Computed values

| crystal | space group | case | method | remark | result | expt. |
|---|---|---|---|---|---|---|
| ditantalum pentoxide | No. 65 | - | DFT (r2SCAN) | - | energy difference ΔE with respect to the I4/mmm phase -162.9 meV per atom | - |
| wurtzite mercury(II) telluride | - | - | DFT (PBEsol) | - | average volume per atom 35.6 Å^3/atom | HgTe (F-43m): volume = 33.85 Å³/atom (diffraction) |
| Ga2TeSe | P-6m2 | +1.2% biaxial strain in the (0001) plane | PBE+D3(BJ) | without LO-TO splitting | maximum zone-center phonon frequency (no LO-TO splitting) 288 cm^-1 | - |
| L12 Ni3Ge | - | - | DFT (PBEsol) | - | average volume per atom 11.0 Å^3/atom | - |
| Li2BiSbO6 | P4/m | - | DFT (LDA) | doubtful: the gap is so narrow that the bands may be inverted | orientationally averaged effective hole mass (harmonic average) 1.544 mₑ | - |
| NbNi3 | Pm-3m | - | MACE-MPA-0 (machine-learned potential) | - | bulk elastic modulus 199 GPa | - |
| half-Heusler PtGdSb | - | - | DFT (r2SCAN) | - | highest spin magnetic moment among all atomic sites 7.028 μ_B | - |
| ordered WSe1.75Te0.25 | No. 8 | (100) in-plane biaxial strain of +2.4% | PBE+D3(BJ) | - | longest center-to-vertex distance in the Te coordination polyhedron 2.722 Å; out-of-plane strain ε⊥ for the (100) orientation -0.945 % | - |
| ReCsN2F2 | No. 15 | uniaxially strained by -1% along [100] | PET-OMat-S+D3(BJ) (machine-learned potential) | - | strain energy 0.035 meV per atom; uniaxial tensile stress (negative in compression) -0.202 GPa | - |
| rhodium diselenide | No. 164 | - | PBE+D3(BJ) | - | average volume per atom 18.9 Å^3/atom | RhSe2 (Pa-3): volume = 17.84 Å³/atom (diffraction) |
| NbMo2TiO8 | No. 12 | - | PET-OMat-S (machine-learned potential) | not the ground state | average volume per atom 12.0 Å^3/atom | - |
| WZrK2O6 | No. 123 | - | DFT (PBEsol) | - | average volume per atom 13.2 Å^3/atom | - |
| PbSiC2 | No. 156 | - | DFT (PBEsol) | - | theoretical energy gap 0.25 eV | - |
| Sn3ZnSeTe3 | R3m | - | PET-MAD-S 1.6 (machine-learned potential) | without LO-TO splitting | maximum zone-center phonon frequency (no LO-TO splitting) 212 cm^-1 | - |
| In2ZnCoLi4 | No. 160 | (10-10) in-plane biaxial strain of +1.6% | CHGNet 0.3.0 (machine-learned potential) | - | average volume per atom 15.9 Å^3/atom | - |
| GaCe3 | No. 221 | - | DFT (PBE) | - | D(E) averaged from about 0.2 eV below to about 0.2 eV above EF 2.955 states/eV per atom; avg. Fermi velocity vF 1.479 10⁵ m/s | - |